Compound & Space group & Case & Theory & Result & experimental value \\
\hline
ScAuGe & P6$_3$mc & - & PBEsol & volume 18.2 Å³/atom & volume 18.34 Å³/atom (diffraction) \\
Ti3VO8 & Cm & -1.5% biaxial strain in the (001) plane & PBE+U & largest spin moment on one atom 1.027 μB & - \\
Co$_5$Cu$_3$ & P-6m2 & on the lattice of Co5Pd3 & PBE & net magnetic moment 1.07 μB/atom & - \\
ordered In$_{0.25}$Ga$_{0.5}$Al$_{0.25}$Sb & R3m & -3% biaxial strain in the (0001) plane & PBEsol & volume 28.9 Å³/atom & - \\